Simulation summary

When Na2Pt3Se4 (Fmmm) is calculated with DFT (PBEsol), the formation energy is -0.5 eV atom⁻¹.
We ran r²SCAN+D3(BJ) on NbWSSe₃ (No. 156) (-0.8% biaxial strain in the (0001) plane) and found that its lattice strain Δd/d0 of the (0001) planes is 0.260 %.
When B2AsN (P-4m2) is calculated with DFT (r2SCAN), the mean atomic volume is 10 A^3/atom.
When Sr₃CaBr₈ (No. 139) (+1.5% uniaxial strain along [001]) is calculated with hybrid DFT (HSE06), the average transverse strain is -0.253 %.
When Ta₄Al₂CN (No. 164) is calculated with DFT (PBEsol), the lowest Γ-point phonon frequency excluding acoustic modes (imaginary reported as negative) is 63.89 cm-1, the phonon-limited basal-plane resistivity at 300 K is 14.06 μΩ cm, the c-axis electron-phonon resistivity at 300 K is 84.12 μΩ cm, the λe-ph is 0.282 and the conduction-electron mean free path at 300 K is 10.54 nm.
We ran DFT (PBEsol) on RuPt (No. 123) (+4.5% shear strain between [100] and [001]) and found that its lowest Γ-point phonon frequency excluding acoustic modes (imaginary reported as negative) is 146.9 cm-1.
When LaAuTe₂ (No. 58) is calculated with evGW0@r²SCAN, the calculated energy gap is 2.0 eV.
We ran GW (G0W0@r²SCAN) on CdZn₂Se₃ (No. 156) (at 4.5 GPa) and found that its calculated energy gap is 2.2 eV.
We ran hybrid DFT (HSE06) on NbRuGe (No. 187) and found that its formation energy is -0.5 eV atom⁻¹.
We ran MACE-MPA-0 (machine-learned potential) on Zr2TaCN (C2) and found that its lowest Γ-point phonon frequency excluding acoustic modes (imaginary reported as negative) is 105.4 cm-1.
When YPb₂ (No. 63) (+1.5% biaxial strain in the (100) plane) is calculated with PET-MAD-S 1.6 (machine-learned potential), the mean atomic volume is 29 A^3/atom. In experiments on unstrained YPb2 (Cmcm), the volume is 27.77 Å³/atom (diffraction).
When Ba2Ag5LaSe5S (Cm) (+0.5% biaxial strain in the (010) plane) is calculated with DFT (r2SCAN), the static dielectric constant ε0 is 15.
When RhPd (No. 166) is calculated with DFT-LDA, the calculated energy gap is 0.0 eV.
When Zr₄PdAu (No. 123) is calculated with PET-OMat-S (machine-learned potential), the lowest Γ-point phonon frequency excluding acoustic modes (imaginary reported as negative) is 62.32 cm-1.
When monoclinic aluminum niobate is calculated with DFT (PBEsol) (remark: without LO-TO splitting), the highest Γ-point phonon frequency is 921 cm-1.
When Ba₂AgCuAl₆ (No. 166) is calculated with rev-vdW-DF2, the calculated energy gap is 0.0 eV.